{"formula": "lanthanum hexaboride", "sg": "Pm-3m", "case": "(111) surface, 4.8-Å-thick slab", "xc": "DFT (PBEsol)", "CBM depth below vacuum [eV]": 3.95}
{"formula": "CoPtSi2", "sg": "Pmc21", "case": "(010) surface, 17.7 Å film", "xc": "PET-OMat-S (machine-learned potential)", "surface formation energy [J/m2]": 1.96}
{"formula": "ReSTe", "sg": "I-4m2", "case": "neutral Te interstitial, 24-atom simulation cell, with respect to the elemental phases", "xc": "DFT (PBE)", "remark": "doubtful: it includes the strain energy of another functional's geometry", "formation energy E_f [eV]": 5.89}
{"formula": "Cs2IBr", "sg": "P4/mmm", "xc": "DFT (PBEsol)", "volume [Å³/atom]": 51.7}
{"formula": "TiIrBr6", "sg": "C2", "case": "sheet, 1 layer", "xc": "PBE+D3(BJ)", "cleaving energy [J/m2]": 0.23}
{"formula": "CrB-type YGe", "sg": "Cmcm", "case": "(010) surface, 5.4-Å-thick slab", "xc": "DFT (PBEsol)", "work function Φ [eV]": 2.67}
{"formula": "CsGaSe3", "sg": "P21/c", "case": "(010) surface, 12.8-Å-thick slab", "xc": "PBE0@PBE", "VBM depth below vacuum [eV]": 5.35}
{"formula": "hcp nickel", "xc": "revPBE", "density of states within about 0.2 eV of the Fermi energy [states/eV per atom]": 2.037, "average vF [10⁵ m/s]": 2.104, "spin polarisation in the vicinity of the Fermi level [%]": -84.10, "maximum local spin moment [Bohr magnetons]": 0.690, "experimental value": "Ni (fcc, Fm-3m): ordered moment = 0.6 μB (for Ni, 0 K, neutron diffraction)"}
{"formula": "nickel monosilicide", "sg": "Pmmn", "case": "(001) surface, 9.4-Å-thick slab", "xc": "DFT (PBEsol)", "surface formation energy [J/m2]": 2.16}
{"formula": "ZnCd3Se4", "sg": "I-42m", "case": "sheet, 5-layer slab", "xc": "PBE+D3(BJ)", "VBM depth below vacuum [eV]": 5.75}
{"formula": "ZrTiPt2Sn2", "sg": "R3m", "xc": "DFT (PBE)", "calculated max. energy gap near EF [eV]": 0.922, "calculated E_gap (HOMO-LUMO) [eV]": 0.922}
{"formula": "BaSrCd2As4O14", "sg": "P1", "xc": "DFT (PBEsol)", "volume [Å³/atom]": 14.2}
{"formula": "PdTeSe", "sg": "C2/m", "xc": "DFT (LDA)", "density of states within about 0.2 eV of the Fermi energy [states/eV per atom]": 0.461}
{"formula": "Bi2O2S", "sg": "I4/mmm", "case": "neutral Bi vacancy, 25-atom cell", "xc": "DFT (PBEsol)", "mean outward displacement of first-shell atoms from the defect site [angstrom]": 0.118, "largest host-atom relaxation distance [angstrom]": 0.144}
{"formula": "Lu2YN3", "sg": "Immm", "case": "(010) surface, 4.8-Å-thick slab", "xc": "DFT (r2SCAN)", "VBM depth below vacuum [eV]": 2.95}
{"formula": "aluminum", "sg": "Fm-3m", "xc": "DFT (LDA)", "volume [Å³/atom]": 15.8, "experimental value": "volume = 16.60 Å³/atom (diffraction)"}
{"formula": "SnSi5", "sg": "I-4m2", "case": "(100) surface, 5.9 Å film, hydrogen-capped", "xc": "HSE06@PBE", "CBM depth below vacuum [eV]": 3.19}
{"formula": "bismuth-I", "case": "(0001) surface, 7.7-Å-thick slab", "xc": "DFT (PBEsol)", "work function Φ [eV]": 4.22, "experimental value": "Bi (R-3m): work function = 4.4 eV (average over several experimental determinations)"}
{"formula": "Nb4NiSi", "sg": "P4/mcc", "case": "Pt substituting for Ni, 1 in 4", "xc": "DFT (PBEsol)", "ΔE_sub [eV]": -0.67}
{"formula": "In2AlSb3", "sg": "P3m1", "case": "(11-20) surface, 4.5 Å film", "xc": "PBE0@PBE", "calculated minimum direct band gap [eV]": 2.543}
{"formula": "HgZnSeTe", "sg": "P3m1", "xc": "PET-OMAD-S (machine-learned potential)", "remark": "without LO-TO splitting", "ω_max(Γ) [cm⁻¹]": 205}
{"formula": "Mo2SSe3", "sg": "Cm", "case": "sheet, 2 layers", "xc": "optB88-vdW", "remark": "doubtful", "VBM depth below vacuum [eV]": 4.96}
{"formula": "Ru3RhAl4", "sg": "Im-3m", "xc": "DFT (r2SCAN)", "density of states within about 0.4 eV of the Fermi energy [states/eV per atom]": 0.626, "Voigt–Reuss–Hill shear modulus [GPa]": 117.3, "polycrystalline Young's modulus (Hill) [GPa]": 298.8, "ΔH_mix relative to RhAl (Pm-3m) and RuAl (Pm-3m) [meV atom⁻¹]": -19.89, "polycrystalline Poisson's ratio ν (Hill average)": 0.273, "speed of sound (longitudinal, polycrystalline) [km s⁻¹]": 6.829}
{"formula": "indium(I) iodide", "case": "(001) film, around 12 Å in thickness", "xc": "DFT (PBEsol)", "CBM depth below vacuum [eV]": 3.69}